Simulation summary

compound, symmetry, case, theory, result, experimental value
Na-Ba-Au compound NaBaAu, P-62m, -, DFT (PBE), mass per unit volume 6.06 g cm⁻³; formation energy with respect to competing phases -7 meV per atom; cohesive energy per atom 2.51 eV/atom; density of states at the Fermi level 0.49 per eV per atom, -
Eu2O2Te, I4/mmm, -, DFT (PBEsol), energy to promote an f electron to empty band states (Hubbard-I limit) 8.1 eV, -
U9B2N9, Cmmm, no spin, DFT (r2SCAN), average volume per atom 13.4 A^3/atom, -
Yb-Fe-Al compound Yb2FeAl3, R-3m, -, DFT (r2SCAN), mass per unit volume 7.02 g cm⁻³; formation energy with respect to competing phases 5 meV per atom; cohesive energy per atom 3.62 eV/atom; density of states at the Fermi level 0.78 per eV per atom, -
rubidium thallium lead telluride (RbTl3PbTe3), C2/m, -, r2SCAN+rVV10, G 16 GPa; elastic modulus 41 GPa, -
rubidium cadmium arsenide (RbCdAs), P63/mmc, -, HSEsol, magnetic moment per atom 0.00 μB/atom, -
thorium copper antimonide (Th3CuSb6), P4/nmm, -, DFT (r2SCAN), E_f -0.82 eV/atom, -
CoGeAs, Pmn21, -, DFT (r2SCAN), average volume per atom 15.0 A^3/atom, -
Mg-Pb compound Mg13Pb6, P-3m1, -, DFT (r2SCAN), magnetic moment per atom 0.00 μB/atom, -
lanthanum gold sulfide (LaAuS2), P63/mmc, -, DFT (r2SCAN), computed bandgap energy 2.40 eV, -
FeMoO5P, Imma, -, r2SCAN+U, mass per unit volume 4.53 g cm⁻³; formation energy with respect to competing phases 21 meV per atom, -
Fe-Ni-Pt compound Fe2NiPt, P4/mmm, -, DFT (PBE), average volume per atom 12.7 A^3/atom, -
tantalum palladium selenide (Ta16PdSe2), I4/mmm, no spin, r2SCAN+rVV10, E_f -0.20 eV/atom, -
PdBa2O2I2, I4/mmm, -, r2SCAN+rVV10, magnetic moment per atom 0.00 μB/atom, -
LiMnO2 (lithium manganese dioxide), Pnnm, -, r2SCAN+U+rVV10, site magnetic moment (max.) 3.30 μB; magnetic polarization J 0.00 T; ferromagnetic stabilization energy relative to the lowest competing magnetic order -49.3 meV per magnetic atom, "LiMnO2 (Pmmn): ordered moment 3.69 μB (for Mn, at 11 K, by neutron diffraction, on a powder)"
Li5Fe2O7, C2/c, -, r2SCAN+U, site magnetic moment (max.) 3.24 μB; magnetic polarization J 0.00 T; ferromagnetic stabilization energy relative to the lowest competing magnetic order -25 meV per magnetic atom, -
alpha-titanium nitride bromide, Pmmn, -, HSE06+D3, average volume per atom 17.5 A^3/atom, volume 18.26 Å³/atom (diffraction)
RbV2OTe2, P4/mmm, -, DFT (r2SCAN), E_f -1.39 eV/atom, -
S3O4Cl6, C2, -, hybrid DFT (HSE06), computed Eg (direct) 4.08 eV, -
Li2MgHg, F-43m, -, DFT (r2SCAN), average volume per atom 18.2 A^3/atom, -
Lu-Mn-Fe compound Lu2Mn3Fe, C2/m, -, DFT (PBE), magnetic moment per atom 0.53 μB/atom, -
barium platinum nitride (Ba2PtN2), I4/mmm, -, DFT (r2SCAN), mass per unit volume 7.35 g cm⁻³; formation energy with respect to competing phases 76 meV per atom; cohesive energy per atom 4.55 eV/atom, -
Pd3Br2Cl4, P-1, -, r2SCAN+rVV10, average volume per atom 23.7 A^3/atom, -
IrLaGe2Si, Imm2, -, DFT (r2SCAN), magnetic moment per atom 0.00 μB/atom, -